1. β-AsCrO4: HSE06 (remark: the magnetic order is undecided) largest atomic magnetic moment 2.41 Bohr magnetons, saturation magnetisation μ_0M_s 0.00 T, energy advantage of parallel spin alignment over the best alternative arrangement -1 meV per magnetic atom
2. CsN18Y18 (space group P4/mmm, tetragonal): r2SCAN+rVV10 shear modulus 39 GPa, E 97 GPa
3. Co3CuGe4 (space group Pm, monoclinic): r²SCAN (remark: the magnetic order is undecided) largest atomic magnetic moment 0.49 Bohr magnetons, saturation magnetisation μ_0M_s 0.00 T, absolute spin polarisation at the Fermi level 0.00 %, energy advantage of parallel spin alignment over the best alternative arrangement -2 meV per magnetic atom
4. Cu2O4W (space group Pbcn, orthorhombic): r²SCAN calculated bandgap energy 1.9 eV [lab value: Cu2O4W (P1): band gap 1.97 eV (powder, diffuse reflectance)]
5. Ba23CuO30Sr6 (space group P1, triclinic): PBE0 mean atomic volume 20 Å^3/atom
6. FIn2NO (space group Ibca, orthorhombic), V_F center: a hydrogen-like model (on r2SCAN+rVV10's band mass) (remark: a hydrogen-like estimate) EC − ED (DD-RSH-CAM) 0.02 eV, distance of the deepest V_F defect level from a band edge, calculated with DD-RSH-CAM 0.02 eV
7. Ca16PbSi7O32 (space group Pm): PBE0 formation energy -3.0 eV/atom
8. cubic Cs3Sb: HSE06+D3 mean atomic volume 44 Å^3/atom
9. AlLi7Nb2O10 (12-1) (space group P-1, triclinic): r²SCAN E_surf 1.0 J/m²
10. Sr3Sn2Se5 (space group C2/m): HSE06 calculated lowest direct bandgap 2.25 eV, calculated band-gap energy (incl. SOC) 2.11 eV
11. rock-salt SnTe (space group Fm-3m), interstitial H: r²SCAN V(host + one H atom) − V(host) 30.3 Å^3, difference in total cell magnetic moment (with minus without one interstitial H atom) 0.00 Bohr magnetons
12. Hf4InS8 (space group R-3m, rhombohedral): r²SCAN mean atomic volume 27 Å^3/atom
13. Pr2PdSn6 (space group Cmmm): r²SCAN formation energy -0.6 eV/atom
14. CaMgTe2 (space group I4_1/amd, tetragonal): r2SCAN+rVV10 bulk modulus 46 GPa
15. F5OSrTa (space group Pmmn, orthorhombic): a fit to the RPA's screening (on r2SCAN's bands) range-separation parameter μ 1.39 Å⁻¹
16. CsO2V (space group P2_12_12_1, orthorhombic): r2SCAN+U net spin moment 0.0 μB/atom
17. Fe8O48SbY23 (100) (space group P1, triclinic): r2SCAN+U E_surf 1.1 J/m²
18. half-Heusler BeLiN (110): r²SCAN E_surf 1.0 J/m²
19. Sr4Ni3O10 (space group P21/c): HSE06 calculated bandgap energy 2.2 eV
20. Fr3WAsSe3 (space group Pnma): r²SCAN bulk modulus 14 GPa
21. S3Ta (space group P-1, triclinic): r2SCAN+rVV10 ρ 6.06 g cm⁻³, E_compound − E_competing phases 75 meV/atom, cohesive energy per atom 5.28 eV/atom [lab value: S3Ta (monoclinic, P21/m): density 6.2 g/cm³ (X-ray diffraction)]
22. In4Sn3O12 (space group P-1): G0W0 with spin-orbit coupling calculated bandgap energy 3.1 eV [lab value: In4Sn3O12 (alloy, R-3): optical gap 3.8 eV (film, UV absorption edge)]
23. SiTa3 (space group P4_2/n, tetragonal): r²SCAN ρ 14.12 g cm⁻³, E_compound − E_competing phases -22 meV/atom, cohesive energy per atom 7.62 eV/atom, DOS at the Fermi level 0.49 per eV per atom [lab value: density 14.11 g/cm³ (PTi3 type)]
24. Al3HfSi6Y5 (space group Imm2, orthorhombic): r²SCAN mean E_vac for a set of vacancies 2.13 eV
25. MgHf2N3 (space group C2/m): r²SCAN shear modulus 170 GPa, E 410 GPa
26. MoN6Zr3 (110) (space group Ia-3, cubic): r²SCAN E_surf 1.2 J/m²
27. O64RuSn7Zr24 (space group Cm, monoclinic): r²SCAN mean atomic volume 11 Å^3/atom
28. Ti2Fe4AlSb (space group P4/mmm), (112) surface, no spin: r²SCAN vacuum work function 4.4 eV
29. N20Sc4Zr15 (space group R-3m, rhombohedral): r²SCAN mean atomic volume 12 Å^3/atom
30. La4Se (space group P4/nmm): r2SCAN+rVV10 formation energy -0.8 eV/atom
31. BaNa2Te2 (01-12) (space group P-3m1, trigonal): r²SCAN E_surf 0.3 J/m²
32. AsOsSe (space group P2_1/c, monoclinic): G0W0 with spin-orbit coupling calculated bandgap energy 1.3 eV